{"formula": "hexagonal CuCoP", "sg": "P-62m, #189", "xc": "r2SCAN+rVV10", "calculated energy band gap [eV]": 0.00}
{"formula": "rhombohedral Zn2SnSiO6", "sg": "R3, #146", "xc": "HSE", "calculated energy band gap [eV]": 4.29}
{"formula": "trigonal magnesium orthogermanate (Mg2GeO4)", "sg": "P-3m1, #164", "case": "biaxial ε∥ = +0.5%, (0001) plane", "xc": "HSE06@PBE", "calculated energy band gap [eV]": 5.10, "experiment": "Mg2GeO4 (spinel, Fd-3m): optical gap 5.1 eV (film, spectroscopic ellipsometry)"}
{"formula": "trigonal PbZnSSe", "sg": "P3m1, #156", "xc": "mBJ", "calculated energy band gap [eV]": 1.38}
{"formula": "cubic CsKTeCl6", "sg": "F-43m, #216", "case": "under uniaxial strain of -1% in the [110] direction", "xc": "GGA-PBEsol", "calculated energy band gap [eV]": 2.60}
{"formula": "monoclinic W3MoO12", "sg": "Cm, #8", "case": "under uniaxial strain of +2.4% in the [100] direction", "xc": "HSE06@PBE", "calculated energy band gap [eV]": 3.18}
{"formula": "rhombohedral GaScO3", "sg": "R-3c, #167", "case": "in the InScO3 lattice", "xc": "WC", "calculated energy band gap [eV]": 2.19}
{"formula": "Ti5C2N3", "sg": "R-3m", "case": "-3% biaxial strain in the (0001) plane", "xc": "GGA-PBE", "calculated energy band gap [eV]": 0.00}
{"formula": "hexagonal ScNbSb2Cl2", "sg": "P-6m2, #187", "case": "in the ScNbAs2Cl2 lattice", "xc": "WC", "calculated energy band gap [eV]": 0.00}
{"formula": "trigonal AlNO4", "sg": "P3_221, #154", "xc": "GGA-PBEsol", "calculated energy band gap [eV]": 5.51}
{"formula": "Hg3SeTe2", "sg": "P3m1", "case": "-1.2% uniaxial strain along [0001]", "xc": "HSE", "calculated energy band gap [eV]": 0.00}
{"formula": "trigonal VPt2Se4Te2", "sg": "P-3m1, #164", "xc": "PBE+D3(BJ)", "calculated energy band gap [eV]": 0.00}
{"formula": "h-boron nitride", "xc": "HSE06@PBE", "calculated energy band gap [eV]": 4.80, "experiment": "band gap 5.9 eV (h-BN, approximate)"}
{"formula": "GeSi7", "sg": "R3m", "case": "on the lattice of SnSi7", "xc": "GGA-PBEsol", "calculated energy band gap [eV]": 0.51}
{"formula": "trigonal Sb2AlP3", "sg": "P-3m1, #164", "xc": "r²SCAN", "calculated energy band gap [eV]": 0.00}
{"formula": "BiSbSeTe2", "case": "nanosheet", "xc": "SCAN", "calculated energy band gap [eV]": 0.79}
{"formula": "tetragonal CsLiZnF4", "sg": "P4/mmm, #123", "xc": "r²SCAN", "calculated energy band gap [eV]": 4.62}
{"formula": "spinel MnRh2O4", "xc": "PBE0", "calculated energy band gap [eV]": 3.47}
{"formula": "MgZn2-type W2Ni3Si", "case": "under uniaxial strain of -1.5% in the [0001] direction", "xc": "r2SCAN+rVV10", "calculated energy band gap [eV]": 0.00}
{"formula": "anti-Ruddlesden-Popper Sr4P2O", "case": "(001) plane strained biaxially by +4.5%, remaining dimensions unchanged", "xc": "HSE06@PBE", "calculated energy band gap [eV]": 1.91}
{"formula": "trigonal ScGe2SbTe5", "sg": "P3m1, #156", "case": "external pressure of 2 GPa", "xc": "HSE", "remark": "doubtful: the step to a band edge, which was taken from another method's bands, may not hold here", "calculated energy band gap [eV]": 0.50}
{"formula": "vacancy-ordered double perovskite potassium hexachlorotitanate", "sg": "Fm-3m, #225", "case": "under uniaxial strain of -1.6% in the [110] direction", "xc": "GGA-PBEsol", "calculated energy band gap [eV]": 1.99}
{"formula": "wurtzite InP", "sg": "P63mc", "case": "+2% uniaxial strain along [0001], other dimensions held", "xc": "WC", "calculated energy band gap [eV]": 0.33, "experiment": "InP (P63mc): band gap 1.42 eV (nanostructure, 300 K, photoluminescence)"}
{"formula": "monoclinic NbTiSi4", "sg": "C2/m, #12", "case": "(001) plane strained biaxially by +1.5%, remaining dimensions unchanged", "xc": "GGA-PBEsol", "calculated energy band gap [eV]": 0.00}